Computed values

Hf5NbN6 [C2/m] (+1% uniaxial strain along [100]) was studied in PBEsol, where its volume equals 11.2 Å³ per atom.
Within PBE, Cu₂VSc [#123] is found to have a density of states within about 0.2 eV of the Fermi level of 0.951 states/eV per atom, a mean Fermi velocity of 2.629 10⁵ m/s, a spin polarisation near the Fermi level of 16.48 % and a largest spin moment on one atom of 1.199 μB.
Experiment gives unstrained ScNbO4 (monoclinic wolframite-type, P2/c) a band gap of 4.8 eV (powder, UV-vis diffuse reflectance). scandium niobate (ScNbO₄) [#115] (in the unit cell of YNbO₄) was studied in PBE, where its computed band gap equals 1.93 eV.
Ti₂ZrBa₃O₉ [#38] (+3% biaxial strain in (100), no Poisson relaxation) was studied in WC, where its computed smallest direct gap equals 3.234 eV.
Within PBE, a two-dimensional crystal of hafnium nitride iodide (HfNI) is found to have an ionization potential of 5.05 eV.
Within PBE, PbGeSTe [#160] is found to have a hole mass (harmonic mean over directions) of 0.120 m_e.
Within PBEsol+SOC, SnMgNa₂ [#194] ((0001) plane strained biaxially by +1.5%) is found to have a computed band gap of 0.00 eV.
Within PBEsol, cuprite cuprous oxide (+2.4% biaxial strain in (111), no Poisson relaxation) is found to have a lowest optical phonon at the zone centre (negative if imaginary) of 66.30 cm⁻¹.